First-principles data

[PET-OMAD-S (machine-learned potential)] Cr₄ZnSiC₂ (P6̄m2, no. 187), under biaxial strain of +0.8% in the (0001) plane: strain-induced change in total energy = 1.418 meV/atom, average in-plane stress (tensile positive) = 2.619 GPa
[PW91] Ti2AlN (P63/mmc), -0.8% biaxial strain in the (0001) plane: mean density of states in a window of roughly ±0.2 eV centred on EF = 0.474 states/eV per atom
[PET-OMat-S (machine-learned potential)] NbNi₂Ga (P4/mmm, no. 123): elastic stiffness coefficient c44 = 111.7 GPa, isotropic Poisson ratio (VRH) = 0.322, longitudinal acoustic velocity (polycrystalline average) = 5.521 km s⁻¹, transverse elastic wave velocity in the polycrystal = 2.829 km s⁻¹, θD^el = 398.2 K; vs observed: NbNi2Ga (Fm-3m): Debye temperature 240 K (calorimetric, low-temperature specific heat)
[PBE+D3] K4HgAs2 (R-3m): volume per atom = 38.5 A^3/atom; vs observed: volume 37.93 Å³/atom (diffraction)
[PET-OMat-S (machine-learned potential)] CsCl-type CuZr, +1% strain along [110], no Poisson relaxation: strain-induced change in total energy = 0.833 meV/atom, σ_uniaxial (tensile > 0) = 1.543 GPa
[BLYP] MnFePd₃Ni₃ (Pmmm, no. 47), P = 1.5 GPa: mean density of states in a window of roughly ±0.2 eV centred on EF = 0.680 states/eV per atom, DOS spin polarization near EF = -41.51 %, maximum local spin moment = 3.631 μB
[DFT-LDA] Hf2V2N3 (R3m): mean density of states in a window of roughly ±0.2 eV centred on EF = 0.389 states/eV per atom
[PET-OMAD-S (machine-learned potential)] ordered W₀.₇₅Mo₀.₂₅O₃ (P4, no. 75): volume per atom = 13.6 A^3/atom
[DFT (PBE)] Cu₃CoNi₂P₃ (Amm2, no. 38): density of states at the Fermi level = 0.523 states/eV per atom
[DFT (PBEsol)] AuCu₂I₃ (P3m1, no. 156), +1.2% strain applied along the [112̄0] axis: average electron effective mass = 0.10 m₀
[DFT-LDA] hcp metallic rhodium (P6₃/mmc, no. 194): softest optical mode frequency at q = 0 (negative if unstable) = 160.1 cm⁻¹
[DFT (PBE)] Mn2SeTe (P-4m2) (remark: not the ground state): volume per atom = 29.2 A^3/atom
[MACE-MPA-0 (machine-learned potential)] TaCr2CN2 (Amm2): softest optical mode frequency at q = 0 (negative if unstable) = 115.7 cm⁻¹
[TPSS] WTi₃O₈ (P2/m, no. 10), P = 7.5 GPa: theoretical band gap = 0.00 eV
[DFT (PBE)] GaAlSb2 (P-4m2) (remark: without LO-TO splitting): highest optical phonon frequency at Γ = 315 cm⁻¹
[r2SCAN meta-GGA] Cu₄SnIn (F4̄3m, no. 216), P = 8 GPa: volume per atom = 14.2 A^3/atom
[PET-OMAD-S (machine-learned potential)] IrPd₂Au₃ (C2/m, no. 12), under biaxial strain of -2.4% in the (100) plane: volume per atom = 15.4 A^3/atom
[r2SCAN meta-GGA] MgI2, sheet (remark: without LO-TO splitting): highest optical phonon frequency at Γ = 287 cm⁻¹
[DFT (PBE)] RuNi₆Al (P4/mmm, no. 123), +1.6% strain applied along the [110] axis: magnetic moment per atom = 0.46 μ_B/atom
[DFT (PBEsol)] ZrW₃TiC₅ (R3m, no. 160), P = 3 GPa: volume per atom = 10.5 A^3/atom
[DFT (PBEsol)] ordered Sc₀.₄In₀.₂Al₀.₄N (Immm, no. 71): a-axis lattice constant = 3.089 Å, lattice parameter b = 4.421 Å, cell length c = 15.34 Å, density ρ = 5.211 g/cm3, average nearest-neighbor distance = 2.119 Å, shortest bond length from N to its first coordination sphere = 2.074 Å
[PBE+D3(BJ)] RbBiO₂ (C2/c, no. 15): theoretical band gap = 2.02 eV
[MACE-MPA-0 (machine-learned potential)] Sc₃LaB (Pm3̄m, no. 221), using the Sc₃LaN cell parameters (remark: without LO-TO splitting): highest optical phonon frequency at Γ = 327 cm⁻¹
[r2SCAN meta-GGA] Mo2RhPt (Pmm2), -1.6% biaxial strain in the (100) plane: mean density of states in a window of roughly ±0.2 eV centred on EF = 0.777 states/eV per atom